Computed values

| formula | symmetry | system | method | remark | result | measured |
|---|---|---|---|---|---|---|
| barium lanthanum niobium oxide (Ba2LaNbO6) | C2/m | +1% strain applied along the [010] axis | hybrid DFT (HSE06) | - | calculated smallest direct gap 4.659 eV | - |
| LiBaSF | P4/nmm | - | PET-MAD-S 1.6 (machine-learned potential) | - | shear modulus (Hill average) 28.65 GPa; Young's modulus (Hill average) 71.53 GPa; elastic constant C11 100.2 GPa; elastic constant C12 18.88 GPa; elastic constant C13 33.00 GPa; elastic constant C33 61.85 GPa | - |
| VPt3Zn2 | P4/mmm | - | PET-OMat-S (machine-learned potential) | - | formation energy -0.56 eV per atom | - |
| Sn3Ge4C3 | Cm | - | hybrid DFT (HSE06) | - | volume 17.7 Å³ per atom | - |
| molybdenum cobalt phosphide (Mo4CoP) | I422 | - | DFT (r2SCAN) | - | density 9.480 g/cm³; mean distance to the nearest neighbour 2.474 Å; lattice constant a 5.924 Å; lattice constant c 4.729 Å; mean distance from the Mo site to its 15 nearest neighbours 2.872 Å | - |
| calcium manganese antimonide (CaMn2Sb2) | P21/m | lattice fixed to that of CaMn2Bi2 | hybrid DFT (HSE06) | doubtful: it relaxed to a cell whose proportions differ from the given one's by over 8% | net magnetic moment 1.99 μB per atom | - |
| ilmenite sodium niobate | - | biaxial ε∥ = -2%, (0001) plane | vdW-DF2 | - | calculated smallest direct gap 3.973 eV | unstrained NaNbO3 (Pbcm): smallest direct gap 4.45 eV (295 K, spectroscopic ellipsometry) |
| Ba2SrNSb | P4/mmm | - | PET-MAD-S 1.6+D3(BJ) (machine-learned potential) | without LO-TO splitting | highest zone-center phonon frequency 146 cm⁻¹ | - |
| GaB2N2P | I-4m2 | -1.5% biaxial strain in the (110) plane | hybrid DFT (HSE06) | - | calculated smallest direct gap 1.888 eV | - |
| Hg2Ga2O5 | R3m | - | DFT (PBEsol) | - | volume 12.8 Å³ per atom | - |
| AlPSe3 | C2/m | - | rVV10 | - | calculated band gap 0.52 eV | - |
| 2H-Si0.5Ge0.5 | - | under an applied pressure of 2 GPa | MS0 | - | volume 20.7 Å³ per atom | - |
| Al2PBi | I-42d | -3% uniaxial strain along [001] | DFT (PBEsol) | - | calculated smallest direct gap 0.618 eV | - |
| HfZrSnS6 | R3 | at 2 GPa | HSE06+D3(BJ) | - | calculated smallest direct gap 1.827 eV | - |
| Be2Cd2SeTe3 | Fmm2 | - | hybrid DFT (HSE06) | - | calculated smallest direct gap 2.184 eV | - |
| Cs2Au2ZrS3Se | P1 | - | AM05 | - | volume 28.7 Å³ per atom | - |